Task: estimate the SOGGA result for MgZnCdSe3 (P1).
Answer: volume 25.3 Å³ per atom

Task: estimate the HISS result for Zn₅HgS₂Te₄ (P3m1).
Answer: computed smallest direct gap 0.926 eV

Task: estimate the SevenNet-l3i5 (machine-learned potential) result for Cu4Mg2SiGeS8 (Pm).
Answer: volume 19.3 Å³ per atom

Q: What does r2SCAN+D3(BJ)-ATM give for La₄Y₂O₉ (P3̄m1)?
A: The mean electron effective mass is 1.17 electron masses.

Task: estimate the LAK result for SrPdSn₃ (Fmm2).
Answer: density of states within about 0.4 eV of the Fermi level 0.319 states/eV per atom

Q: What does r2SCAN give for SnSi₆C (P4̄2m) ((001) in-plane biaxial strain of -2.4%)?
A: The volume is 18.1 Å³ per atom.

Q: What does r2SCAN+SOC give for Nb₃In (Pm3̄n) (at a pressure of 6 GPa)?
A: The volume is 18.1 Å³ per atom.
Measurements on Nb3In (Pm-3n) at ambient pressure find a volume of 18.64 Å³/atom (diffraction).

Q: What does HSE06 give for YSc2In3Te4S2 (C2)?
A: The hole mass (harmonic mean over directions) is 0.327 m_e.

Q: What does r2SCAN give for KRbH₂F₄ (I422) (remark: without LO-TO splitting)?
A: The highest zone-center phonon frequency is 1367 cm⁻¹.

Task: estimate the PBEsol result for MAX-phase Ta₂GaC (+2.4% biaxial strain in (0001), no Poisson relaxation).
Answer: density of states within about 0.2 eV of the Fermi level 0.414 states/eV per atom, energy relative to the unstrained cell 21.83 meV/atom and mean in-plane stress, positive in tension 9.883 GPa

Q: What does DD-r2SCANH give for Cs2AuBr (Cmcm)?
A: The computed smallest direct gap is 1.885 eV.

Q: What does r2SCAN give for HfVC (Pmn21)?
A: The volume is 13.4 Å³ per atom.